Li3MgCo4O8 (space group #166); r²SCAN+U; site magnetic moment (max.) 2.59 μ_B; energy change from FM to the most stable non-FM ordering 2 meV per magnetic atom
UCoGa5 (space group P4/mmm); r2SCAN; site magnetic moment (max.) 2.16 μ_B; Js 0.00 T; spin polarization ratio at the Fermi energy (absolute value) 0.0 %; energy change from FM to the most stable non-FM ordering -81 meV per magnetic atom
Y4Ag4O9 (space group #160); r2SCAN; site magnetic moment (max.) 0.63 μ_B; Js 0.00 T; energy change from FM to the most stable non-FM ordering -93 meV per magnetic atom
Ba3Fe2TiO9 (space group #156); r2SCAN (remark: the magnetic order is undecided); site magnetic moment (max.) 3.65 μ_B; Js 0.50 T; energy change from FM to the most stable non-FM ordering 0.9 meV per magnetic atom
NaMnTiBr6 (space group P312); r²SCAN+U+rVV10 (remark: the magnetic order is undecided); site magnetic moment (max.) 4.56 μ_B; Js 0.00 T; energy change from FM to the most stable non-FM ordering -0.2 meV per magnetic atom
Pb4Cu3TcO12 (space group #146); r2SCAN; site magnetic moment (max.) 1.44 μ_B; Js 0.00 T; spin polarization ratio at the Fermi energy (absolute value) 67 %; energy change from FM to the most stable non-FM ordering -54 meV per magnetic atom
TlMoF6 (space group C2/m); r²SCAN+U (remark: the magnetic order is undecided); site magnetic moment (max.) 0.52 μ_B; Js 0.09 T; energy change from FM to the most stable non-FM ordering 0.0 meV per magnetic atom
Hg2MnUO6 (space group #14); r²SCAN+U (remark: the magnetic order is undecided); site magnetic moment (max.) 4.17 μ_B; Js 0.44 T; energy change from FM to the most stable non-FM ordering 1 meV per magnetic atom
CaCoC (space group #131); r2SCAN; site magnetic moment (max.) 1.67 μ_B; Js 0.00 T; spin polarization ratio at the Fermi energy (absolute value) 0.0 %; energy change from FM to the most stable non-FM ordering -131 meV per magnetic atom
CuAlF5 (space group Pmmm); r2SCAN; site magnetic moment (max.) 0.75 μ_B; Js 0.00 T; energy change from FM to the most stable non-FM ordering -82 meV per magnetic atom
VSiF6 (space group #149); r²SCAN+U; site magnetic moment (max.) 2.32 μ_B; Js 0.00 T; energy change from FM to the most stable non-FM ordering -1 meV per magnetic atom
MgCoGe (space group #129); r2SCAN (remark: the magnetic order is undecided); site magnetic moment (max.) 0.36 μ_B; Js 0.00 T; spin polarization ratio at the Fermi energy (absolute value) 0.0 %; energy change from FM to the most stable non-FM ordering -1 meV per magnetic atom
Sr3Cr2W2O12 (space group P-4m2); r2SCAN; site magnetic moment (max.) 2.28 μ_B; Js 0.00 T; energy change from FM to the most stable non-FM ordering -53 meV per magnetic atom
Rb2MnO4 (space group #12); r²SCAN+U (remark: the magnetic order is undecided); site magnetic moment (max.) 0.82 μ_B; Js 0.09 T; energy change from FM to the most stable non-FM ordering 0.0 meV per magnetic atom
LaEuCo2O6 (space group #31); r2SCAN; site magnetic moment (max.) 6.05 μ_B; Js 0.64 T; energy change from FM to the most stable non-FM ordering 7 meV per magnetic atom
MnNiCuAl (space group #216); r2SCAN; site magnetic moment (max.) 3.67 μ_B; Js 0.96 T; spin polarization ratio at the Fermi energy (absolute value) 22 %; energy change from FM to the most stable non-FM ordering 68 meV per magnetic atom
VI2 (space group #10); r²SCAN+rVV10; site magnetic moment (max.) 2.68 μ_B; Js 0.37 T; energy change from FM to the most stable non-FM ordering 1 meV per magnetic atom
CsAgRu2O6 (space group #162); r²SCAN+rVV10; site magnetic moment (max.) 1.39 μ_B; Js 0.00 T; energy change from FM to the most stable non-FM ordering -126.2 meV per magnetic atom
CsCoO2 (space group C2/c); r²SCAN+U; site magnetic moment (max.) 2.64 μ_B; Js 0.00 T; energy change from FM to the most stable non-FM ordering -9 meV per magnetic atom [experimental value: ordered moment = 3.09 μB (for Co, at 2 K, by neutron diffraction, on a powder)]
Li2CoFe4O8 (space group #1); r²SCAN+U; site magnetic moment (max.) 3.68 μ_B; Js 0.19 T; energy change from FM to the most stable non-FM ordering -237 meV per magnetic atom
Li3Fe2CrO6 (space group #12); r²SCAN+U; site magnetic moment (max.) 3.98 μ_B; Js 0.00 T; energy change from FM to the most stable non-FM ordering -33 meV per magnetic atom
KCrTe2 (space group #164); r2SCAN; site magnetic moment (max.) 3.25 μ_B; Js 0.00 T; energy change from FM to the most stable non-FM ordering 0.0 meV per magnetic atom
NaMn2AsTe (space group #109); r²SCAN+rVV10; site magnetic moment (max.) 3.99 μ_B; Js 0.00 T; energy change from FM to the most stable non-FM ordering -430 meV per magnetic atom
CePtIn2 (space group #63); PBE; site magnetic moment (max.) 0.79 μ_B; Js 0.00 T; spin polarization ratio at the Fermi energy (absolute value) 0.0 %; energy change from FM to the most stable non-FM ordering -5 meV per magnetic atom